1. LuYAl2O6 in P4/mmm: PBEsol (remark: without LO-TO splitting) highest phonon wavenumber at q = 0 (without LO–TO splitting) 839 cm⁻¹
2. wurtzite GaAs in P63mc, -3% biaxial strain in the (0001) plane: GFN1-xTB (tight binding) (remark: without LO-TO splitting) highest phonon wavenumber at q = 0 (without LO–TO splitting) 240 cm⁻¹; vs experimental value: GaAs (P63mc): highest zone-centre phonon = 267 cm⁻¹ (nanostructure, Raman scattering at room temperature)
3. rock-salt calcium telluride in Fm-3m, #225: PBEsol (remark: without LO-TO splitting) highest phonon wavenumber at q = 0 (without LO–TO splitting) 162 cm⁻¹
4. VGaC2 in R3m, #160: PET-MAD-S 1.6 (machine-learned potential) (remark: without LO-TO splitting) highest phonon wavenumber at q = 0 (without LO–TO splitting) 784 cm⁻¹
5. D03 Fe3Ga in Fm-3m: PBE (remark: without LO-TO splitting) highest phonon wavenumber at q = 0 (without LO–TO splitting) 274 cm⁻¹
6. tungsten(VI) oxide (WO3) in Pm-3m, #221, -3% uniaxial strain along [110], other dimensions held: PBE (remark: without LO-TO splitting) highest phonon wavenumber at q = 0 (without LO–TO splitting) 647 cm⁻¹
7. fluorite-type strontium chloride in Fm-3m, #225, +2.25% shear strain between [110] and [001]: PBE (remark: without LO-TO splitting) highest phonon wavenumber at q = 0 (without LO–TO splitting) 173 cm⁻¹
8. PtTe2, sheet: PET-MAD-S 1.6+D3(BJ) (machine-learned potential) (remark: without LO-TO splitting) highest phonon wavenumber at q = 0 (without LO–TO splitting) 176 cm⁻¹
9. wurtzite magnesium telluride: optB88-vdW (remark: without LO-TO splitting) highest phonon wavenumber at q = 0 (without LO–TO splitting) 260 cm⁻¹
10. ordered In0.5Ga0.5Se0.5Te0.5 in R3m, #160, +3% biaxial strain in the (0001) plane: LDA (remark: without LO-TO splitting) highest phonon wavenumber at q = 0 (without LO–TO splitting) 248 cm⁻¹
11. ordered AlSb0.25P0.25As0.5 in Pm, #6, -3% biaxial strain in the (001) plane, other dimensions held: PET-OMat-S (machine-learned potential) (remark: without LO-TO splitting) highest phonon wavenumber at q = 0 (without LO–TO splitting) 417 cm⁻¹
12. LaPtSb in F-43m, on the lattice of HoPtSb: PET-OMat-S (machine-learned potential) (remark: without LO-TO splitting) highest phonon wavenumber at q = 0 (without LO–TO splitting) 181 cm⁻¹
13. SnGe4 in R3m: GFN1-xTB (tight binding) (remark: without LO-TO splitting) highest phonon wavenumber at q = 0 (without LO–TO splitting) 248 cm⁻¹
14. CoRu in Pm-3m, #221: PBEsol (remark: without LO-TO splitting) highest phonon wavenumber at q = 0 (without LO–TO splitting) 216 cm⁻¹
15. MoSSe in P63mc, #186, +2.4% biaxial strain in the (0001) plane, other dimensions held: rev-vdW-DF2 (remark: without LO-TO splitting) highest phonon wavenumber at q = 0 (without LO–TO splitting) 416 cm⁻¹; vs experimental value: MoSSe (P3m1): highest zone-centre phonon = 442 cm⁻¹ (film, 1 layer, 10 K, Raman)
16. yttrium tantalate (YTaO4) in I-4m2, #119: MACE-MPA-0 (machine-learned potential) (remark: without LO-TO splitting) highest phonon wavenumber at q = 0 (without LO–TO splitting) 671 cm⁻¹; vs experimental value: YTaO4 (M fergusonite (monoclinic)): highest zone-centre phonon = 825 cm⁻¹ (Raman-active modes only, Raman spectroscopy)